First-principles data

When BaVO2H (P4/mmm, #123) is calculated with AM05, the bulk modulus B_0 is 124 GPa.
We ran WC on Ag2ZnAsSeS3 (Cm) (Cm order with 67% unlike pairs) (remark: doubtful: it includes the strain energy of another functional's geometry) and found that its configurational energy (P1 ordering taken as zero) is 12.75 meV/atom.
When SeS (P1) (+2% biaxial strain in the (001) plane) is calculated with HSE06+D3, the calculated band-gap energy is 2.77 eV.
When Ti2Ru7 (Fmmm, #69) (+1.5% uniaxial strain along [001], other dimensions held) is calculated with r²SCAN, the ⟨d_NN⟩ is 2.518 Å, the minimum distance from Ti to its nearest neighbors is 2.763 Å and the maximum first-shell Ti–neighbour separation r_max is 3.243 Å.
We ran HISS on alpha-SnO (P4/nmm) and found that its calculated band-gap energy is 0.47 eV. In experiments on SnO (P4/nmm), the band gap is 0.7 eV.
We ran r²SCAN on Hf4Pt3Au (Pm) and found that its Debye temperature (elastic) is 237.7 K.
We ran HSE06+D3(BJ) on In2Sb2S3Te3 (P2/m) and found that its mean density of states in a window of roughly ±0.2 eV centred on E_F is 0.166 states/eV per atom.
We ran r²SCAN on LaScAl2O6 (P-3m1, #164) and found that its median optical transition energy E_med is 9.651 eV.